DFT results

As measured, PbO (P4/nmm) has a volume of 19.67 Å³/atom (182 K, diffraction).
Task: estimate the PBEsol result for PbO [P6_3/mmc].
Answer: volume 17.5 Å³ per atom

Q: What does CHGNet 0.3.0 (machine-learned potential) give for SrCaLa4In2N2 [I4/mmm] ([110] axis strained uniaxially by +1.2%) (remark: without LO-TO splitting)?
A: The top optical phonon is 212 cm⁻¹.

Task: estimate the PBEsol result for KNa2PO3S [Cm] (ε_biax = -1.5% in the (001) plane).
Answer: computed smallest direct gap 4.300 eV

Q: What does PBEsol give for CdPb3Ga4O10 [P1]?
A: The energy of formation is -1.48 eV per atom.

Q: What does r²SCAN0 give for HgCdTe2 [Cm]?
A: The volume is 34.7 Å³ per atom.

Q: What does r²SCAN+rVV10 give for NiSnO3 [R-3]?
A: The net moment is 0.40 μB per atom.

Task: estimate the EV93 result for CsHI2 [I4/mcm].
Answer: computed band gap 3.97 eV

Q: What does SevenNet-l3i5 (machine-learned potential) give for Pb3SnS4 [C2/m] ((001)-plane biaxial strain: +1.5%, cell clamped out of plane) (remark: without LO-TO splitting)?
A: The top optical phonon is 227 cm⁻¹.

Task: estimate the r2SCAN result for Cd2GeSiSb4 [I-4] (under an applied pressure of 3 GPa).
Answer: lattice constant a 6.265 Å, lattice constant c 11.95 Å, density 5.752 g/cm³, mean distance to the nearest neighbour 2.615 Å and mean distance from the Sb site to its 4 nearest neighbours 2.675 Å

Task: estimate the PBEsol result for Al4AsSb3 [Amm2] (under an applied pressure of 3 GPa).
Answer: computed smallest direct gap 0.484 eV

Task: estimate the PET-OMAD-S (machine-learned potential) result for TaCu2 [Immm].
Answer: energy of formation 0.09 eV per atom

Task: estimate the PBEsol result for TaTiSi [I4/mmm].
Answer: bulk modulus 187 GPa

Task: estimate the PBEsol result for VAl2F4 [I4/mmm].
Answer: computed band gap 0.00 eV

Task: estimate the vdW-DF3-opt2 result for Cd6SeTe5 [R3].
Answer: computed smallest direct gap 0.483 eV

Q: What does MACE-MPA-0 (machine-learned potential) give for KBa2BiO5 [Immm]?
A: The energy of formation is -1.99 eV per atom.

Task: estimate the PBEsol result for Pt2Zn2Si [P-3m1].
Answer: resistivity times mean free path, ρλ (in the basal plane) 9.985 10⁻¹⁶ Ω m², resistivity times mean free path, ρλ (along c) 14.65 10⁻¹⁶ Ω m², Poisson's ratio (Hill average) 0.372, longitudinal speed of sound in a polycrystal 4.416 km/s, transverse speed of sound in a polycrystal 1.990 km/s and elastic Debye temperature 268.5 K

Q: What does mTASK give for MgGa2PbN4 [I-42m]?
A: The computed smallest direct gap is 1.399 eV.

Task: estimate the MS-PBEl result for ZrTi2SSe5 [P3m1].
Answer: density of states within about 0.2 eV of the Fermi level 0.135 states/eV per atom

Task: estimate the MACE-MPA-0 (machine-learned potential) result for Ca2Co3Cu [R-3m].
Answer: bulk modulus 83 GPa

Task: estimate the PET-OMat-S (machine-learned potential) result for MgScCu2 [P4/mmm] (remark: without LO-TO splitting).
Answer: top optical phonon 254 cm⁻¹

Q: What does r2SCAN give for SrZrO3 [P2_1/m]?
A: The mean distance from Zr to its 5 nearest neighbours is 2.059 Å.

Task: estimate the HSE06 result for Ta4As5P3 [P1].
Answer: volume 17.0 Å³ per atom

Task: estimate the r2SCAN result for CsRbBr2F2 [I4mm] (under an applied pressure of 3 GPa).
Answer: lattice constant a 3.996 Å, lattice constant c 19.48 Å, density 4.442 g/cm³, mean distance to the nearest neighbour 2.528 Å, shortest distance from Br to its first shell of neighbours 2.329 Å and longest distance from Br to its first shell of neighbours 2.631 Å

Q: What does r2SCAN give for ZrTa2C [P6_3/mmc]?
A: The density of states within about 0.2 eV of the Fermi level is 0.896 states/eV per atom.

In the lab, FePt (chemically ordered) shows an ordered moment of 2.8 μB (for Fe, neutron diffraction).
Q: What does PBEsol+SOC give for FePt [P4/nmm]?
A: The density of states within about 0.2 eV of the Fermi level is 0.847 states/eV per atom, the largest spin moment on one atom is 2.747 μB and the largest orbital moment on one atom, in size is 0.067 μB.

Q: What does r²SCAN+SOC give for CsYTl2I6 [R3]?
A: The energy of formation is -1.41 eV per atom.

Task: estimate the HSE06 result for Rb2VCl3F [Immm] (+2.4% uniaxial strain along [001]) (remark: not the ground state).
Answer: lowest optical phonon at the zone centre (negative if imaginary) 47.73 cm⁻¹

Q: What does HSE06 give for Ca5Sb2OTe [P4/mmm]?
A: The elastic Debye temperature is 306.4 K.

Task: estimate the PBEsol result for Pt7Ni2 [P-31m] (under an applied pressure of 7.5 GPa).
Answer: lowest optical phonon at the zone centre (negative if imaginary) 71.24 cm⁻¹

Q: What does r²SCAN+D4 give for Rb5H4Cl [Immm] (remark: doubtful: it includes the strain energy of another functional's geometry)?
A: The energy of formation is -0.67 eV per atom.

Task: estimate the vdW-DF2 result for MnPbO3 [R-3] (remark: doubtful: it includes the strain energy of another functional's geometry).
Answer: energy of formation -1.82 eV per atom

Q: What does r2SCAN give for CuCd2InSe4 [Cm] (ε_biax = -1% in the (010) plane) (remark: without LO-TO splitting)?
A: The top optical phonon is 208 cm⁻¹.